RbCaF3 (Pm-3m): calculated and measured properties

Debye temperature: calculated: DFT (PBE) 354 K; PET-MAD-S 1.6+D3(BJ) (machine-learned potential) 359.5 K; DFT (PBEsol) 364.9 K; PBE+D3 378.2 K; DFT-LDA 381.2 K; DFT (r2SCAN) 374 K; PET-OMat-S (machine-learned potential) 352.9 K | expt.: 358.7 K (perovskite, 298 K, from elastic constants, Hill average of measured single-crystal constants, ultrasonic pulse)
Volume: calculated: DFT (r2SCAN) 17.62 Å³/atom; revPBE 19.34 Å³/atom; PBE0 17.94 Å³/atom; r²SCAN+rVV10 17.34 Å³/atom; DFT (PBEsol) 17.47 Å³/atom; BLYP 18.83 Å³/atom; LAK 17.53 Å³/atom; DFT-LDA 16.44 Å³/atom; DFT (PBE) 18.4 Å³/atom; AFQMC on the volume (with the RPA's size correction) 17.65 Å³/atom; hybrid DFT (HSE06) 17.97 Å³/atom; r²SCAN+D3 17.41 Å³/atom; rVV10 17.81 Å³/atom; vdW-DF3-opt2 17.57 Å³/atom | expt.: 17.56 Å³/atom (diffraction)